Computed values

1. Ba2AsCl (#123): PET-MAD-S 1.6 (machine-learned potential) lowest zone-center optical phonon frequency (negative if imaginary) 50.44 cm⁻¹
2. Ga2BP3 (#156), -2.4% uniaxial strain along [0001]: r²SCAN mean strain normal to the load axis 0.491 %
3. L10 NiFe (P4/mmm): r²SCAN V/N 11 Å^3/atom; vs measured: volume = 11.49 Å³/atom (diffraction)
4. SrSiO3 (Pm-3m), -2.4% uniaxial strain along [110], other dimensions held: r²SCAN average nearest-neighbor distance 1.957 Å, shortest Sr–neighbor distance in the first coordination shell 2.528 Å, maximum first-shell Sr–neighbour separation r_max 2.590 Å
5. barium gold arsenide (Ba2AuAs) (#166): PBEsol (remark: doubtful) total (electronic + ionic) dielectric constant 21
6. CsK2Au3 (P4/mmm): PBEsol lowest zone-center optical phonon frequency (negative if imaginary) 18.01 cm⁻¹
7. SrAuPtSi2 (I-4m2), on the lattice of SrAuCuSi2: WC calculated Eg 0.0 eV
8. Pd2Si (Immm): r²SCAN+D3(BJ) V/N 14 Å^3/atom; vs measured: Pd2Si (P-62m): volume = 13.94 Å³/atom (diffraction)
9. cobalt gallium germanide (Co2GaGe) (#225): HSE06 calculated Eg 0.0 eV
10. Ir-Zn-Ga compound Ir3ZnGa2 (#123): r²SCAN (remark: without LO-TO splitting) highest Γ-point phonon frequency 255 cm⁻¹
11. scandium aluminum nitride (Sc2AlN3) (#71), -1.5% uniaxial strain along [001]: PBEsol V/N 10 Å^3/atom
12. Pb2SeTe (R-3m): PET-OMAD-S (machine-learned potential) V/N 31 Å^3/atom
13. černýite (Cu2CdSnS4), +2.4% uniaxial strain along [100]: PET-MAD-S 1.6 (machine-learned potential) lowest zone-center optical phonon frequency (negative if imaginary) 58.85 cm⁻¹
14. hafnium thorium chloride (HfThCl8) (#119), +1% biaxial strain in the (110) plane: PET-OMat-S (machine-learned potential) V/N 26 Å^3/atom
15. Ba3GeO5 (P-43m): PBEsol (remark: without LO-TO splitting) highest Γ-point phonon frequency 721 cm⁻¹
16. ScAgSiSn (#47): PET-OMat-S (machine-learned potential) (remark: without LO-TO splitting) highest Γ-point phonon frequency 247 cm⁻¹
17. In3Al3PAs5 (#156): PBEsol directional harmonic mean hole mass ⟨1/mh*⟩⁻¹ 0.156 mₑ, Voigt–Reuss–Hill shear modulus 32.22 GPa, modulus of elasticity (Hill average) 82.98 GPa, C11 111.5 GPa, C12 46.89 GPa
18. SnGe3STe3 (#6): HSE06 V/N 28 Å^3/atom
19. Ni-Zn-Cu-Al compound Ni4ZnCuAl2 (#65): vdW-DF-cx calculated Eg 0.0 eV
20. calcium copper arsenide (CaCu2As2) (#164): rev-vdW-DF2 near-Fermi-level density of states (DOS, window half-width ≈ 0.2 eV) 0.719 states/eV per atom
21. thallium aluminum phosphide (TlAl3P4) (#156): PBEsol bulk modulus K 78 GPa
22. scandium selenide (ScSe) (#194): r²SCAN lattice parameter a 3.821 Å, length of lattice vector c 12.90 Å, density 5.048 g/cm^3, average nearest-neighbor distance 2.704 Å, shortest Sc–X distance (X any atom) 2.675 Å
23. BaCuSiGe2 (I4mm): PBEsol calculated Eg 0.0 eV
24. Rh-Cu-Al compound Rh2CuAl (#99): r²SCAN+rVV10 near-Fermi-level density of states (DOS, window half-width ≈ 0.2 eV) 0.816 states/eV per atom, average electron speed at the Fermi level 3.178 10⁵ m/s
25. Sn2GeSi5 (#35): LDA V/N 23 Å^3/atom
26. HfV4W (F-43m): PBEsol near-Fermi-level density of states (DOS, window half-width ≈ 0.2 eV) 1.534 states/eV per atom, Voigt–Reuss–Hill shear modulus 33.82 GPa, modulus of elasticity (Hill average) 96.13 GPa, C11 249.2 GPa, C12 180.0 GPa, C44 33.32 GPa
27. CuPt-ordered InAlP2: GW (G₀W₀@PBEsol) calculated smallest valence-to-conduction band gap at the same k-point 2.290 eV; vs measured: In0.5Al0.5P (zincblende random alloy, F-43m): smallest direct gap = 2.6 eV (film, low-temperature optical absorption)
28. B4N3P (Cm), -1.5% biaxial strain in the (001) plane, other dimensions held: GW (G₀W₀@r²SCAN) calculated smallest valence-to-conduction band gap at the same k-point 2.077 eV
29. barium lanthanum hydride (BaLaH5) (#15): GW (G₀W₀@HSE06) calculated smallest valence-to-conduction band gap at the same k-point 4.092 eV
30. Sr-Zn-Pd compound SrZn2Pd3 (#191): PBEsol near-Fermi-level density of states (DOS, window half-width ≈ 0.4 eV) 0.322 states/eV per atom, Voigt–Reuss–Hill shear modulus 52.63 GPa, modulus of elasticity (Hill average) 135.9 GPa, C11 168.5 GPa, C12 62.79 GPa, C13 78.58 GPa
31. In4TeN3 (Pm-3m): TPSS calculated Eg 0.0 eV
32. galena (PbS) (Fm-3m), +1% uniaxial strain along [110]: PBEsol (remark: doubtful: the gap is so narrow that the bands may be crossed or inverted) calculated Eg 0.1 eV; vs measured: unstrained PbS (Fm-3m): band gap = 0.41 eV (direct)